amorphous oxide of In and Ga in the atomic ratio 1:2, O atom (bonded to 1 In and 2 Ga; 3.57 Å from the defect) at interstitial H (charge -1; as a hydroxyl; nearest metals Ga at 2.3 Å, Ga at 2.6 Å, Ga at 2.7 Å, In at 2.8 Å and Ga at 3.1 Å) by r2SCAN (remark: such values missed their lab check; a learned potential made the glass; metals trap two of the electrons, and in HSE06 such forms are almost never as stable as charge +1; includes a lasting rearrangement of the glass; the sign means little, as η is near 1) => ¹⁷O quadrupolar coupling constant C_Q 3.32 MHz, quadrupole asymmetry parameter η 0.93
Cd2 Pd1 Sr1 [Cmcm], lattice constants a < c < b by r2SCAN => lattice parameter a 4.442 angstrom, lattice constant b 10.687 angstrom, c 8.117 angstrom [experimental value: a = 4.435 Å (single crystal, single-crystal X-ray diffraction, on the paper's own axes)]
gas-phase dissociation HfMeCl → HfCl + CH3 by CCSD(T)//ωB97X-D3(BJ) (remark: not checked against measurements; spin-contaminated) => bond dissociation energy at 0 K 2.99 eV
reaction IrH(PF3)4(g) + 9/4 O2(g) → Ir(s) + 4 POF3(g) + 1/2 H2O(g) by optB88-vdW//rev-vdW-DF2 (remark: this method missed its lab check, putting depositions too far uphill) => ΔE_rxn (electronic) -10.26 eV, reaction free energy at 200 °C with each gas at 1 bar -10.87 eV, reaction free energy at 300 °C with each gas at 1 bar -11.01 eV, reaction free energy at 400 °C with each gas at 1 bar -11.13 eV
the gas-phase dissociative ionization e⁻ + Ir(C2H4) → Ir⁺ + C2H4 + 2 e⁻ by PBE0-D3(BJ)//ωB97X-D3(BJ) (remark: not checked against measurements; a ground state's spin is unsure) => minimum energy thermochemically required for the reaction at 0 K 10.90 eV
S substituting for Al at the Σ5 (210)[001] symmetric tilt grain boundary in L12 Al₃Sc, boundary loaded with 2.68 solute atoms per nm² by PBEsol + Landauer transport (remark: the same calculation in r2SCAN missed its lab check on pure metals' clean boundaries; the solute changed the boundary's structure; may not be converged) => ΔRA relative to the clean boundary 0.48 fΩ m², ASR (area-specific resistance) 1.96 fΩ m², average probability of electron reflection 53.2 %, conductance per area from the Landauer formula 0.2711 ×10¹⁵ S/m²
Al [Fm3̄m], (701) face, miscut from (100), without reconstruction by RPBE on rescaled PBEsol geometries (remark: not checked against measurements) => work function 4.15 eV [experimental value: Al (Fm-3m): work function 4.1 eV (gate electrode metal)]
bixbyite In₂O₃, Ga diffusing interstitially, path: the lowest for long-range travel, charge +3 by r2SCAN (remark: a rival form or path lies close; not checked against measurements) => lowest principal value of the elastic dipole difference, saddle point minus orientation-averaged ground state (positive = expansive) -13.0 eV, intermediate principal component of the activation elastic dipole, saddle point minus orientation-averaged ground state (positive if it expands the crystal) -0.2 eV, largest principal value of the saddle-point elastic dipole tensor relative to the orientationally averaged ground-state dipole tensor (positive for lattice expansion) 1.8 eV